Calculations on a two-dimensional (2D) nanosheet of Zr12S6Se17Cl with HSE06 hybrid DFT (remark: doubtful: the k-mesh, or the interpolation on it, may be too coarse) yield a theoretical widest gap near the Fermi level of 1.038 eV. With r2SCAN meta-GGA, we obtain for nickel on the cobalt site in VCo2Ga in Fm-3m (substitution level 1/16) a density of states within about 0.4 eV of the Fermi level of 0.344 states/eV per atom, a spin polarisation near the Fermi level of 76.42 %, a net spin moment of the cell of 17 μB and a largest spin moment on one atom of 1.179 μB. Calculations on CoPd2Ni2 in I4/mmm with PBEsol+DMFT yield a largest lasting moment of a d shell in the paramagnet of 1.844 μB and a largest instantaneous moment of a d shell of 1.968 μB. With DFT (PBEsol), we obtain for the (100) surface plane of FeRhPd in P4/nmm (film 5.4 angstroms in thickness) a magnetic moment of 1.32 μB/atom. With HLE17, we obtain for antimony on the tellurium site in Cs2TeOF4 in Cmcm (substitution level 1/4) a theoretical widest gap near the Fermi level of 3.395 eV and a theoretical gap between filled and empty levels of 1.485 eV. With HSE06 hybrid DFT, we obtain for a neutral vacant palladium site (next to 9 Pd and 3 Rh) in RhPd4 in R-3m (35-atom supercell, Pd-rich conditions) (remark: doubtful: it includes the strain energy of another functional's geometry) a formation energy of 1.26 eV. Calculations on the (010) surface plane of CuZnGaSe3 in Cm (film 4.0 angstroms in thickness) with MS1 (remark: doubtful: it includes the strain energy of another functional's geometry) yield a surface energy of 0.26 J/m2. With PET-MAD-S 1.6 (machine-learned potential), we obtain for potassium on the lanthanum site (12-fold site) in La5Ag2Sn in I4/mcm (substitution level 1/20) a substitution energy of 1.14 eV. Calculations on sulfur on the nitrogen site (site 2 of 8) in ordered Sc0.5In0.5N in R3m (substitution level 1/24) with r2SCAN meta-GGA yield a substitution energy of 0.83 eV. Calculations on the (100) surface plane of ordered Hf0.8Ti0.2N in I4/m (film 7.0 angstroms in thickness) with DFT (PBEsol) yield a density of states within about 0.2 eV of the Fermi level of 0.435 states/eV per atom. With r²SCAN+D3(BJ)-ATM+SOC, we obtain for ordered Hf0.5Zr0.5Se5 in Amm2 (remark: doubtful: the gap is so narrow that the bands may be crossed or inverted) a theoretical band gap of 0.14 eV. Experimentally, bulk CaMoO4 (tetragonal scheelite, I41/a) has a band gap of 4.5 eV (single crystal, optical absorption). With DFT (PBEsol), we obtain for the (001) surface of scheelite-type CaMoO4 in I41/a (8.5 Å film) a theoretical smallest direct gap of 3.337 eV. Calculations on the (11-20) surface plane of CoAuIn3 in P3m1 (film 4.5 angstroms in thickness) with r2SCAN meta-GGA yield a theoretical band gap of 0.00 eV. Calculations on Hf substituting for Ta (4-fold site) in Ta5B2P in Fmmm (1 in 20) with r2SCAN meta-GGA yield a density of states within about 0.4 eV of the Fermi level of 0.194 states/eV per atom. With PET-MAD-S 1.6 (machine-learned potential), we obtain for PtPdSi2 in P21/m a bulk modulus of 157 GPa. Calculations on the (010) surface plane of Sc2BiSbO8 in Cmmm (film 3.5 angstroms in thickness) with HISS yield an electron affinity of 4.87 eV. With MACE-MPA-0 (machine-learned potential), we obtain for indium on the tin site in ordered Ti2CGe0.5Sn0.5 in P-6m2 (substitution level 1/4) a substitution energy of 0.19 eV. Calculations on the (010) surface plane of MnFe3Co in Imm2 (film 3.5 angstroms in thickness) with MEAM (force field) yield a surface energy of 2.08 J/m2. Calculations on Mg2SeTe in I-42d with DFT (PBEsol) yield a formation energy of -1.01 eV/atom. Calculations on a neutral vacant calcium site (site 2 of 2) in ordered CaAuP0.5Sb0.5 in P3m1 (24 atoms/cell) with r2SCAN meta-GGA yield a mean outward shift of the defect site's first shell of neighbours of -0.132 Å and a largest shift of a host atom of 1.705 Å. With optPBE-vdW, we obtain for Hf4NiPtSi6 in Fmm2 a formation energy of -0.58 eV/atom. Calculations on a (010) film of Ni5Si (about 11 Å thick, with Pt for the outermost Ni) with HSE06 hybrid DFT (remark: doubtful) yield a work function of 4.98 eV. Calculations on Ta3CrC4 in P4/mmm with r2SCAN meta-GGA yield a density of states within about 0.4 eV of the Fermi level of 0.334 states/eV per atom, a spin polarisation near the Fermi level of 22.07 % and a largest spin moment on one atom of 2.514 μB. Calculations on Sr2Ga6Al7Si in P1 (far pair) with r2SCAN meta-GGA yield a density of states within about 0.4 eV of the Fermi level of 0.254 states/eV per atom and an interaction energy of the pair (negative for attraction) of -0.019 eV.